CuPt-ordered In2AsSb (space group R3m); r2SCAN meta-GGA; lattice parameter a 4.481 Å; length of lattice vector c 21.98 Å; theoretical density 5.558 g/cm^3; nearest-neighbor distance averaged over all atoms 2.697 Å; smallest first-neighbour distance of indium 2.646 Å; longest In–X distance (X = first-shell neighbor) 2.837 Å
K2PbCd2Te4 (space group C2/m), -2% uniaxial strain along [100]; HSE06 hybrid DFT; lattice parameter a 16.94 Å; b-axis lattice constant 4.646 Å; length of lattice vector c 8.633 Å; theoretical density 5.278 g/cm^3; nearest-neighbor distance averaged over all atoms 3.051 Å; smallest first-neighbour distance of lead 3.265 Å
KLiZnO2 (space group C2/m), +3.6% uniaxial strain along [001]; r2SCAN meta-GGA; lattice parameter a 10.78 Å; b-axis lattice constant 3.316 Å; length of lattice vector c 8.501 Å; theoretical density 3.658 g/cm^3; nearest-neighbor distance averaged over all atoms 2.129 Å; smallest first-neighbour distance of oxygen 1.930 Å
Ag3CuS2 (space group I41/a), -1.6% biaxial strain in the (001) plane; r2SCAN meta-GGA; lattice parameter a 9.055 Å; length of lattice vector c 11.07 Å; theoretical density 6.601 g/cm^3; nearest-neighbor distance averaged over all atoms 2.338 Å; smallest first-neighbour distance of silver 2.449 Å; longest Ag–X distance (X = first-shell neighbor) 2.811 Å [observed: unstrained Ag3CuS2 (jalpaite, I41/amd): density 6.78 g/cm³ (X-ray density)]
tetragonal CaTiO3; HSE06 hybrid DFT; lattice parameter a 5.362 Å; length of lattice vector c 7.754 Å; theoretical density 4.051 g/cm^3; nearest-neighbor distance averaged over all atoms 2.039 Å; smallest first-neighbour distance of oxygen 1.939 Å; longest O–X distance (X = first-shell neighbor) 1.942 Å [observed: a = 5.498, c = 7.783 Å (298 K, diffraction); CaTiO3 (perovskite, orthorhombic, Pnma): density 4.01 g/cm³]
Ti3VN4 (space group Cmmm); r2SCAN meta-GGA; lattice parameter a 5.937 Å; b-axis lattice constant 8.416 Å; length of lattice vector c 2.979 Å; theoretical density 5.591 g/cm^3; nearest-neighbor distance averaged over all atoms 2.101 Å; smallest first-neighbour distance of titanium 2.102 Å
C7H5Br2NO2 (space group P-1), at 2 GPa; r2SCAN+D3(BJ); lattice parameter a 4.058 Å; b-axis lattice constant 8.497 Å; length of lattice vector c 11.32 Å; theoretical density 2.676 g/cm^3; nearest-neighbor distance averaged over all atoms 1.236 Å; smallest first-neighbour distance of oxygen 0.979 Å [observed: C7H5Br2NO2 (P-1): a = 4.259, b = 8.674, c = 12.083 Å (single crystal, 293 K, single-crystal X-ray diffraction, on the paper's own axes)]
Sc3AlO (space group Pm-3m), +1.5% biaxial strain in the (111) plane; r2SCAN meta-GGA; lattice parameter a 4.413 Å; theoretical density 3.438 g/cm^3; nearest-neighbor distance averaged over all atoms 2.384 Å; smallest first-neighbour distance of oxygen 2.206 Å; longest O–X distance (X = first-shell neighbor) 2.206 Å; perpendicular strain ε_⊥ along the (111) normal -0.831 %
Fe2Ni (space group Immm); GGA-PBEsol; lattice parameter a 2.505 Å; b-axis lattice constant 3.385 Å; length of lattice vector c 7.806 Å; theoretical density 8.549 g/cm^3; nearest-neighbor distance averaged over all atoms 2.469 Å; smallest first-neighbour distance of nickel 2.469 Å
C4H10F4GeS2 (space group P21/c), at 6 GPa; r2SCAN+D3(BJ); lattice parameter a 6.480 Å; b-axis lattice constant 10.66 Å; length of lattice vector c 11.06 Å; theoretical density 2.594 g/cm^3; nearest-neighbor distance averaged over all atoms 1.315 Å; smallest first-neighbour distance of carbon 1.080 Å [observed: C4H10F4GeS2 (P21/c): a = 7.115, b = 11.182 Å (single crystal, 120 K, single-crystal X-ray diffraction, on the paper's own axes)]
Ca2VO4 (space group I-42d), no spin; r2SCAN meta-GGA; lattice parameter a 7.734 Å; length of lattice vector c 6.945 Å; theoretical density 3.119 g/cm^3; nearest-neighbor distance averaged over all atoms 1.940 Å
Cs2InSb (space group P21/m), +0.5% uniaxial strain along [010]; HSE06 hybrid DFT; lattice parameter a 7.897 Å; b-axis lattice constant 4.688 Å; length of lattice vector c 11.38 Å; theoretical density 4.160 g/cm^3; nearest-neighbor distance averaged over all atoms 3.431 Å; smallest first-neighbour distance of indium 2.936 Å
hafnon (HfSiO4), +0.75% uniaxial strain along [110]; r2SCAN meta-GGA; lattice parameter a 6.566 Å; length of lattice vector c 5.960 Å; theoretical density 6.995 g/cm^3; nearest-neighbor distance averaged over all atoms 1.705 Å; smallest first-neighbour distance of hafnium 2.109 Å; longest Hf–X distance (X = first-shell neighbor) 2.257 Å [observed: unstrained HfSiO4 (hafnon (zircon type), I41/amd): density 6.97 g/cm³; unstrained HfSiO4 (zircon type (hafnon), I41/amd): a = 6.573 Å (synthetic)]
Ag2MoO4 (space group Fd-3m); HSE06 hybrid DFT; lattice parameter a 9.385 Å; theoretical density 6.038 g/cm^3; nearest-neighbor distance averaged over all atoms 1.978 Å [observed: a = 9.28 Å (H1_1 (spinel type), diffraction), density 6.18 g/cm³]
Y3PdIn5 (space group P-62m), +1.5% uniaxial strain along [1-100]; r2SCAN meta-GGA; lattice parameter a 7.528 Å; length of lattice vector c 4.476 Å; theoretical density 7.229 g/cm^3; nearest-neighbor distance averaged over all atoms 2.922 Å; smallest first-neighbour distance of yttrium 2.995 Å; longest Y–X distance (X = first-shell neighbor) 3.511 Å
Zr4N3 (space group R3m), +1.6% biaxial strain in the (0001) plane; r2SCAN meta-GGA; lattice parameter a 3.289 Å; length of lattice vector c 31.75 Å; theoretical density 6.816 g/cm^3; nearest-neighbor distance averaged over all atoms 2.286 Å; smallest first-neighbour distance of zirconium 2.246 Å; longest Zr–X distance (X = first-shell neighbor) 2.358 Å
PdCu3Au (space group Cm), at 8 GPa; r2SCAN meta-GGA; lattice parameter a 8.130 Å; b-axis lattice constant 3.777 Å; length of lattice vector c 5.744 Å; theoretical density 12.69 g/cm^3; nearest-neighbor distance averaged over all atoms 2.557 Å; smallest first-neighbour distance of gold 2.571 Å
ordered Hf0.75Ti0.25SSe (space group P-3m1); r2SCAN+D3(BJ); lattice parameter a 3.635 Å; length of lattice vector c 23.99 Å; theoretical density 6.217 g/cm^3; nearest-neighbor distance averaged over all atoms 2.571 Å; smallest first-neighbour distance of selenium 2.569 Å; longest Se–X distance (X = first-shell neighbor) 2.639 Å
Ag2CuAu9 (space group C2/m); GGA-PBEsol (remark: doubtful: the k-mesh, or the interpolation on it, may be too coarse); lattice parameter a 13.91 Å; b-axis lattice constant 5.743 Å
AgNi2IO6 (space group R3), +1% biaxial strain in the (0001) plane; HSE06 hybrid DFT (remark: not the ground state); lattice parameter a 5.313 Å; length of lattice vector c 14.42 Å; theoretical density 6.332 g/cm^3; nearest-neighbor distance averaged over all atoms 1.961 Å; smallest first-neighbour distance of nickel 2.025 Å; longest Ni–X distance (X = first-shell neighbor) 2.221 Å
Y2ScAlO6 (space group R-3), +0.8% uniaxial strain along [0001]; GGA-PBEsol; lattice parameter a 5.461 Å; length of lattice vector c 13.14 Å; theoretical density 5.073 g/cm^3; nearest-neighbor distance averaged over all atoms 1.987 Å; smallest first-neighbour distance of scandium 2.077 Å; longest Sc–X distance (X = first-shell neighbor) 2.077 Å
C2H2N2S (space group Pnma); r2SCAN+D3(BJ); lattice parameter a 9.779 Å; b-axis lattice constant 6.036 Å; length of lattice vector c 6.631 Å; theoretical density 1.461 g/cm^3; nearest-neighbor distance averaged over all atoms 1.191 Å; smallest first-neighbour distance of hydrogen 1.017 Å
BaSrZrTaO6 (space group I-4m2); r2SCAN meta-GGA; lattice parameter a 5.825 Å; length of lattice vector c 8.245 Å; theoretical density 7.042 g/cm^3; nearest-neighbor distance averaged over all atoms 2.202 Å
Y5Cu4Ga (space group P4/mmm), +1.2% uniaxial strain along [001]; r2SCAN meta-GGA; lattice parameter a 3.472 Å; length of lattice vector c 17.67 Å; theoretical density 5.991 g/cm^3; nearest-neighbor distance averaged over all atoms 3.015 Å; smallest first-neighbour distance of copper 3.002 Å; longest Cu–X distance (X = first-shell neighbor) 3.019 Å